Simulation summary

formula  symmetry  case  method  remark  result  lab value
Ru11 Ta1  R32, no. 155  -  PET-MAD-S 1.6 (machine-learned potential)  -  Voigt–Reuss–Hill shear modulus 132.6 GPa; polycrystalline Young's modulus (Hill) 338.7 GPa; stiffness matrix element C11 430.5 GPa; stiffness matrix element C12 178.0 GPa; stiffness matrix element C13 138.1 GPa; stiffness matrix element C33 514.8 GPa  -
Al1 Li1 S2  Pmmm, no. 47  -  PBE+D3(BJ)  -  hole effective mass mh* harmonically averaged over directions 0.622 m₀  -
ferroelectric LiNbO3  -  uniaxially strained by -3% along [1-100], zero transverse strain  PBEsol  -  lowest optical-branch frequency at the BZ center (negative for an imaginary mode) 154.4 1/cm; average electronic part of the relative permittivity 5.497; directionally averaged long-wavelength refractive index 2.345  unstrained LiNbO3 (R3c): electronic permittivity 4.5 (single crystal, at 1060 nm, square of refractive index at 1.06 um), refractive index 2.29 (at 600 nm)
W2MoO9  Cmmm  -4.5% biaxial strain in the (010) plane  LDA  -  volume per atom 13.6 Å3/atom  -
ordered Ge0.25Si0.75  R3m, no. 160  +1.2% [0001] uniaxial strain  PBEsol  -  calculated lowest direct bandgap 1.133 eV  -
Cd2 Mg1 O4 Sn1  Amm2, no. 38  -1% [010] uniaxial strain  HSE06@PBE  -  calculated energy band gap 1.12 eV  -
Ge3 Mg2 O8  P63mc, no. 186  -  PBE  -  ρ 4.719 g cm⁻³; mean nearest-neighbour distance 1.936 Å; a-axis length 5.832 Å; c 9.424 Å; average Ge-site bond length (6 nearest neighbors) 1.942 Å  -
Cu4 Ga1 In3 O8  P2/m, no. 10  P = 6 GPa  PBE  doubtful  hole effective mass mh* harmonically averaged over directions 1.243 m₀  -
C-type La2O3  -  -  r2SCAN+D3(BJ)  -  volume per atom 18.3 Å3/atom  volume 18.62 Å³/atom (diffraction)
Heusler LiAg2Sn  -  -  PBE  -  formation energy -0.23 eV per atom  -
brookite TiO2  Pbca, no. 61  -  SevenNet-0 (machine-learned potential)  -  volume per atom 11.1 Å3/atom  volume 10.72 Å³/atom (diffraction)
ordered GaP0.5As0.5  Cm, no. 8  -  PBE+D4  -  calculated energy band gap 1.09 eV  GaP0.5As0.5 (alloy, F-43m): band gap 2.0 eV (300 K)